Calculated properties

- LiSO3F (C2/m), -1.5% biaxial strain in the (001) plane: rVV10 strain energy 1.024 meV atom⁻¹, average in-plane stress (tensile positive) -0.882 GPa
- VIr5 (Cmmm): PBEsol formation enthalpy -0.32 eV atom⁻¹
- cubic boron arsenide, under uniaxial strain of +2% in the [001] direction: evGW0@r2SCAN theoretical min. direct gap 4.179 eV [experimental value: unstrained BAs (zinc blende, F-43m): smallest direct gap = 4.12 eV (300 K, spectroscopic ellipsometry)]
- tetragonal LuInV2O8 (I-4, tetragonal): PBEsol average volume per atom 11.0 Å^3/atom
- LaCu4In (F-43m): vdW-DF3-opt1 (remark: doubtful: the gap is so narrow that the bands may be crossed or inverted) theoretical band gap 0.04 eV
- LaAgCdSb2 (P3m1), +3% shear strain between [11-20] and [1-100]: HSE06 mean nearest-neighbour distance 2.920 Å, shortest La nearest-neighbour distance 3.205 Å, maximum first-shell bond length around lanthanum 4.044 Å
- tetragonal CaZrPt2Al (I-4m2, tetragonal): r2SCAN average volume per atom 20.8 Å^3/atom
- hexagonal V4GaC2As (P-6m2, hexagonal): r2SCAN average volume per atom 11.8 Å^3/atom